{"compound": "PdSe2Br6", "space_group": "P-1", "system": "at 3 GPa", "method": "GW (G₀W₀@r²SCAN)", "computed smallest direct gap [eV]": 1.934}
{"compound": "Cu3N", "space_group": "Pm-3m", "system": "+0.8% biaxial strain in the (110) plane", "method": "HSE06", "computed smallest direct gap [eV]": 1.699, "energy relative to the unstrained cell [meV/atom]": 0.898, "mean in-plane stress, positive in tension [GPa]": 1.286, "measured": "Cu3N (Pm-3m): smallest direct gap 2.15 eV (film, deposited in pure N2 at 5.0 Pa, Tauc plot)"}
{"compound": "ordered HfPtGe0.5Sn0.5", "space_group": "R3m, rhombohedral", "method": "HSE06", "computed smallest direct gap [eV]": 1.982}
{"compound": "CsPbCO3F", "space_group": "P-6m2, hexagonal", "system": "biaxially strained by +1.5% in the (0001) plane", "method": "LMBJ", "computed smallest direct gap [eV]": 5.536}
{"compound": "litharge (lead monoxide)", "system": "biaxially strained by -1.5% in the (110) plane", "method": "GLLB-SC", "computed smallest direct gap [eV]": 3.617, "measured": "unstrained PbO (P4/nmm): smallest direct gap 2.84 eV (300 K, optical absorption)"}
{"compound": "LiAuSi2", "space_group": "P-6m2, hexagonal", "method": "HSE06", "computed smallest direct gap [eV]": 0.877}
{"compound": "LaAuO", "space_group": "P4/nmm", "method": "WC", "computed smallest direct gap [eV]": 0.735}
{"compound": "YSc2In2N5", "space_group": "Cm", "system": "+3% biaxial strain in the (001) plane", "method": "r²SCAN+D3(BJ)", "computed smallest direct gap [eV]": 1.691}